Calculations on tetragonal KCuO (I4/mmm) ((001) biaxial strain, ε = -1.5%) with DFT-HSE06 yield an atomic volume of 20 A^3/atom. In experiments on unstrained KCuO (I4/mmm), the volume is 19.82 Å³/atom (diffraction).